MACE-MPA-0 (machine-learned potential) gives monoclinic AsGa3In2P4 (space group Cm) (uniaxial [100] strain of +2%) a cell volume per atom of 23.9 Å³/atom.
As measured, unstrained In6S7 (P21/m) has a volume of 22.86 Å³/atom (diffraction). r²SCAN gives monoclinic In6S7 (space group P21/m) (uniaxial [010] strain of +1.6%) a cell volume per atom of 23.6 Å³/atom.
r²SCAN gives monoclinic CCo2P2Sr2 (space group C2/m) a cell volume per atom of 17.4 Å³/atom.
r²SCAN predicts that cubic Ba2FeO6Ru (space group Fm-3m) has a cell volume per atom of 13.0 Å³/atom.
MACE-MPA-0 (machine-learned potential) gives cubic IrV2 (space group Fd-3m) a cell volume per atom of 13.4 Å³/atom.
r²SCAN predicts that tetragonal CdCrPt2 (space group P4/mmm) has a cell volume per atom of 15.7 Å³/atom.
r²SCAN gives Mg2Sc6O (space group Fm-3m) a cell volume per atom of 20.9 Å³/atom.
PET-MAD-S 1.6 (machine-learned potential) predicts that monoclinic AsSc3Se5Y3 (space group Cm) has a cell volume per atom of 22.3 Å³/atom.
r²SCAN gives tetragonal AgPd3Sc2 (space group P4mm) a cell volume per atom of 17.3 Å³/atom.
r2SCAN+rVV10 gives monoclinic F6PdTa (space group C2/m) a cell volume per atom of 14.3 Å³/atom.
r²SCAN gives tetragonal GeIr2Si (space group P4/nmm) a cell volume per atom of 14.5 Å³/atom.
r²SCAN predicts that Hg3ZnS2Se2 (space group P3m1) (-0.5% uniaxial strain along [1-100]) has a cell volume per atom of 26.1 Å³/atom.
GGA-PBEsol gives K3BAs2 (space group C2/c) a cell volume per atom of 30.3 Å³/atom.
Experimentally, O5Ti3 (C2/c) has a volume of 10.68 Å³/atom (300 K, diffraction). GFN1-xTB (tight binding) gives γ-O5Ti3 (space group C2/c) a cell volume per atom of 9.5 Å³/atom.
As measured, NaNbO3 (Pm-3m) has a volume of 12.24 Å³/atom (diffraction). GGA-PBEsol gives cubic NaNbO3 a cell volume per atom of 12.3 Å³/atom.
GGA-PBEsol gives hexagonal BiLi (space group P63/mmc) a cell volume per atom of 22.4 Å³/atom.
r²SCAN gives cubic Co7Ir (space group Fm-3m) a cell volume per atom of 11.5 Å³/atom.
r²SCAN gives monoclinic O7Y5 (space group C2/m) (uniaxial [010] strain of +3%) a cell volume per atom of 13.9 Å³/atom.
LDA predicts that monoclinic Cd3Se2Sn2Te3 (space group C2/m) has a cell volume per atom of 26.3 Å³/atom.
GGA-PBEsol gives cubic IrLi2Mg (space group F-43m) a cell volume per atom of 14.6 Å³/atom.
Experimentally, unstrained CSi (R3m) has a volume of 10.33 Å³/atom (diffraction). PET-OMat-S (machine-learned potential) gives tetragonal CSi (space group P-4m2) ((001) plane strained biaxially by -0.5%) a cell volume per atom of 10.7 Å³/atom.
MACE-MPA-0 (machine-learned potential) predicts that orthorhombic CoGe2IrTa2 (space group Pmc21) has a cell volume per atom of 14.8 Å³/atom.
In the lab, CO2 (Pa-3) at ambient pressure shows a volume of 14.82 Å³/atom (150 K, diffraction). SevenNet-l3i5+D3(BJ) (machine-learned potential) predicts that dry ice (CO2) (under an applied pressure of 4 GPa) has a cell volume per atom of 10.3 Å³/atom.
r²SCAN predicts that monoclinic AgO8S2Sc (space group C2/m) has a cell volume per atom of 13.7 Å³/atom.
SevenNet-0 (machine-learned potential) gives tetragonal C4OZr8 (space group P-4m2) a cell volume per atom of 16.1 Å³/atom.
r²SCAN gives K2CuAuCl6 (space group I4/mmm) a cell volume per atom of 25.7 Å³/atom.
PET-MAD-S 1.6 (machine-learned potential) predicts that rhombohedral AgAu2In2Sn (space group R3m) ((0001) plane strained biaxially by -2.4%) has a cell volume per atom of 22.6 Å³/atom.
PET-OMat-S (machine-learned potential) predicts that trigonal Ag2P4Sr3Zn2 (space group P-3m1) ((10-10) plane strained biaxially by +1.2%) has a cell volume per atom of 23.1 Å³/atom.
PET-MAD-S 1.6+D3(BJ) (machine-learned potential) gives α-KrF2 (space group I4/mmm) (at 0.5 GPa) a cell volume per atom of 19.0 Å³/atom.
HSE06+D3 predicts that monoclinic C4H6S2 (space group P21/c) has a cell volume per atom of 12.1 Å³/atom.
r2SCAN+SOC predicts that tetragonal C4Cr4Mo2NbZr (space group I4mm) (under an applied pressure of 7.5 GPa) has a cell volume per atom of 11.2 Å³/atom.
r²SCAN predicts that rhombohedral Ag3Ir2 (space group R-3m) has a cell volume per atom of 15.8 Å³/atom.